| formula | symmetry | case | observed | theory | remark | result |
|---|---|---|---|---|---|---|
| HfZrCS | R3m | neutral vacancy on the S sublattice, 28-atom supercell | - | r2SCAN | - | average displacement of first-nearest-neighbor atoms away from the defect site -0.002 angstrom; largest displacement magnitude among host-lattice atoms 0.044 angstrom |
| UFe2B6 | Immm | Ni-for-Fe substitution, 25% Ni substitution | - | PBEsol | - | density of states N(E) averaged over approximately EF ± 0.4 eV 0.743 states/eV per atom; spin polarisation in the vicinity of the Fermi level 14.83 %; M_tot per cell 1.515 μB; highest spin magnetic moment among all atomic sites 0.649 μB |
| NiTi (100) | Pnma | 10.2-Å-thick slab | - | HSE06 | - | workfunction 3.09 eV |
| rock-salt AlN | - | B-for-Al substitution, substituted fraction x = 1/16 | - | PET-OMat-S (machine-learned potential) | - | ΔE_sub 3.02 eV |
| MnRhP | Pnma | - | - | PBEsol | - | atomic volume 12.7 Å³/atom |
| C15 TiCo2 | Fd-3m | - | - | vdW-DF3-opt1 | - | density of states N(E) averaged over approximately EF ± 0.4 eV 1.385 states/eV per atom |
| wolframite-type GaTaO4 | P2/c | - | - | MACE-MPA-0 (machine-learned potential) | - | shear modulus (VRH average) 81.21 GPa; Hill-averaged Young's modulus 212.6 GPa; Poisson's ratio (Voigt–Reuss–Hill average) 0.309 |
| MgCu3Ga2 | P63/mmc | (10-10) surface, 10.8 Å film | - | PET-OMat-S (machine-learned potential) | - | specific surface energy 1.16 J/m^2 |
| In2Al6As3Sb5 | R3m | neutral vacancy on the Al sublattice (site 4 of 6), 48-atom host supercell, chemical potentials taken from the elemental phases | - | LDA | doubtful: it includes the strain energy of another functional's geometry | E_f 3.71 eV |
| Mg2AgInS4 | I-42m | Bi-for-S substitution, 5% Bi substitution | - | LDA | - | theoretical energy gap between occupied and unoccupied states 0.141 eV |
| Ti2Co2Al (100) | P4/mbm | 10.1-Å-thick slab | - | PBEsol | - | theoretical electronic band gap 0.00 eV |
| In2PbF4 | I4/mmm | 2D sheet, 3 monolayers | - | HSE06 | - | electron affinity χ 3.33 eV |
| V4SeS7 | P3m1 | - | - | HSE06+D3(BJ) | doubtful: it includes the strain energy of another functional's geometry | E_form -1.06 eV per atom |
| Sc4InBiN2 (11-20) | P-6m2 | 8.2-Å-thick slab | - | BEEF-vdW | - | workfunction 3.65 eV |
| PdAg2GaF6 | P-1 | neutral interstitial He atom, 30-atom host supercell, chemical potentials taken from the elemental phases | - | r2SCAN | - | E_f 0.68 eV |
| Cs2AgNbS4 | Fddd | - | a = 5.947, b = 14.09, c = 24.605 Å (diffraction, on the paper's own axes) | HSE06 | - | unit-cell edge length a 5.996 angstrom; lattice parameter b 14.44 angstrom; unit-cell edge length c 25.05 angstrom; mass density 3.644 g cm⁻³; average distance from each atom to its closest neighbor 2.648 angstrom; average bond length from Ag to its 4 closest atoms 2.557 angstrom |
| Hg2Zn3Te5 (11-20) | R3m | 6.6-Å-thick slab | - | HSE06 | - | ionization energy 5.58 eV |
| ScTiN (010) | Pnma | 9.4-Å-thick slab | - | MS-PBEl | - | workfunction 2.89 eV |
| Sr3Ca5LuAs6 | C2/m | short dopant–dopant distance | - | HSE06 | doubtful: it includes the strain energy of another functional's geometry | defect–defect interaction energy (negative if attractive) -0.249 eV |
| HfRhAs | - | slab cut parallel to the (10-10) plane, approximately 11 Å thick, indexed in the ordered unit cell, with Ti on the outermost Hf sites | - | HSE06 | - | theoretical electronic band gap 0.00 eV |
| CdO (101) | I4/m | 10.4-Å-thick slab | - | LDA | - | ionization energy 5.95 eV |
| Ca2Pt2Pd2P3 | I-4m2 | neutral Pd-on-P antisite (4-fold site), 36-atom cell, from the pure elements | - | HSE06 | doubtful: it includes the strain energy of another functional's geometry | E_f 3.12 eV |
| Rb2CaZn2Se4 (010) | C2/m | 4.1-Å-thick slab | - | HISS | - | theoretical minimum direct energy gap 3.454 eV |
| A15 Nb3Sn | Pm-3n | Si-for-Sn substitution, substituted fraction x = 1/8 | - | MS2 | doubtful: it includes the strain energy of another functional's geometry | ΔE_sub -0.13 eV |